In2Ga2AsSb3 (R3m); PET-OMAD-S (machine-learned potential); formation energy -0.09 eV per atom
Sn3HfF10 (Pmmm), at 9 GPa; LDA; calculated smallest direct gap 2.236 eV
B3 beryllium selenide; rSCAN; calculated band gap 3.09 eV [measured: band gap 4.2 eV]
MoCoAl4 (No. 166); PET-OMat-S (machine-learned potential) (remark: doubtful: it relaxed to a cell whose proportions differ from the given one's by over 8%); volume 16.3 Å³ per atom
ilmenite-type manganese metastannate; TASK; largest spin moment on one atom 4.551 μB
TiTaSi4 (No. 38); PET-OMAD-S (machine-learned potential); formation energy -0.55 eV per atom
HfZrTiN3 (No. 107); PBEsol; formation energy -1.93 eV per atom
δ-niobium nitride; r2SCAN; volume 10.7 Å³ per atom [measured: volume 10.57 Å³/atom (diffraction)]
SnGe2O6 (No. 5); rigid-ion Morse (force field) (remark: without LO-TO splitting); highest zone-center phonon frequency 1010 cm⁻¹
PdTeSe (P3m1), -1.5% biaxial strain in the (0001) plane; PBE+D3(BJ); lattice constant a 3.847 Å; lattice constant c 4.958 Å; density 8.179 g/cm³; mean distance to the nearest neighbour 2.602 Å; shortest distance from Pd to its first shell of neighbours 2.575 Å; longest distance from Pd to its first shell of neighbours 2.656 Å
ReO3-type tungsten trioxide, ε_biax = +3% in the (001) plane; PBEsol; volume 14.6 Å³ per atom [measured: unstrained WO3 (P21/c): volume 13.22 Å³/atom (diffraction)]
ordered Zr0.5Ti0.5GeSi (No. 3), ε_biax = -1% in the (001) plane; MACE-MPA-0 (machine-learned potential); energy relative to the unstrained cell 2.579 meV/atom; mean in-plane stress, positive in tension -2.632 GPa
Cu2FeSSe2 (No. 156), ε_[11-20] = +2%, uniaxial; PBEsol; net magnetic moment 0.30 μB per atom
VF2 (P42/mnm), +1% biaxial strain in the (001) plane; PW91; volume 12.9 Å³ per atom [measured: unstrained VF2 (P42/mnm): volume 12.44 Å³/atom (diffraction)]
NbV2MoS6 (No. 146), ε_biax = +1% in the (0001) plane; PBE; density of states within about 0.2 eV of the Fermi level 0.614 states/eV per atom; spin polarisation near the Fermi level 18.70 %; largest spin moment on one atom 0.869 μB
ordered BaCuP0.5Sb0.5 (No. 187), ε_biax = -1% in the (0001) plane; PBEsol; volume 25.3 Å³ per atom
dipotassium sodium hexafluoroaluminate (No. 225); PBE; mean electronic relative permittivity 1.997; long-wavelength refractive index (mean over directions) 1.413; birefringence (extraordinary less ordinary index) 0.000 [measured: refractive index 1.376 (elpasolite, at 589 nm)]
ZrGeSi4N8 (No. 216); B3LYP; calculated band gap 4.77 eV
HfGeTi2O8 (No. 25), ε_biax = -3% in the (001) plane; rVV10; volume 11.3 Å³ per atom
NaLiCrO4 (Cmcm); optB88-vdW; volume 12.7 Å³ per atom
NbS2Cl2 (No. 12), ε_[001] = -2.4%, uniaxial; PBE+D3(BJ); energy relative to the unstrained cell 1.167 meV/atom; uniaxial stress, positive in tension -0.609 GPa
GeSiCSn (No. 8), ε_biax = +1.5% in the (100) plane; PET-OMat-S (machine-learned potential); volume 19.8 Å³ per atom
CdCoCl4 (No. 12), +2.4% equibiaxial strain in (100), other strain components zero; rev-vdW-DF2; largest spin moment on one atom 2.504 μB; energy relative to the unstrained cell 5.728 meV/atom; mean in-plane stress, positive in tension 2.032 GPa
Sn2Pd (No. 139); PET-OMat-S (machine-learned potential) (remark: doubtful: it includes the strain energy of another functional's geometry); formation energy -0.29 eV per atom [measured: Sn2Pd (I41/acd): formation enthalpy -150 kJ/mol, or -0.518 eV per atom (at 300 K, by direct drop calorimetry)]
SiC3 (No. 160), ε_biax = -0.75% in the (0001) plane; PBEsol; volume 7.9 Å³ per atom
zinc telluride (No. 216), ε_biax = -1.5% in the (001) plane; GW (G0W0@PBE); calculated smallest direct gap 1.989 eV [measured: unstrained ZnTe (zincblende, F-43m): band gap 2.3 eV]
NiCuAl (Cm); PBE; density of states within about 0.2 eV of the Fermi level 0.506 states/eV per atom
HfSSe (No. 156); B3PW91; calculated smallest direct gap 2.855 eV
WHfSTe3 (No. 156); PBE (remark: doubtful: it includes the strain energy of another functional's geometry); formation energy -0.49 eV per atom
ordered PtSi0.25Ge0.75 (No. 6), +1% equibiaxial strain in (100), other strain components zero; PBEsol; mean distance to the nearest neighbour 2.469 Å; shortest distance from Ge to its first shell of neighbours 2.487 Å; longest distance from Ge to its first shell of neighbours 3.014 Å
TaNbW2C4 (P2/m), -0.5% biaxial strain in the (100) plane; PET-OMat-S (machine-learned potential); energy relative to the unstrained cell 0.918 meV/atom; mean in-plane stress, positive in tension -2.659 GPa
ordered Mo0.5W0.5S2, ultrathin sheet, uniaxial ΔL/L0 = +1.5% along the in-plane direction orthogonal to a shortest lattice vector; PBE; hole mass (harmonic mean over directions) 2.619 m_e; energy relative to the unstrained cell 2.430 meV/atom; uniaxial stress, positive in tension 1.877 N/m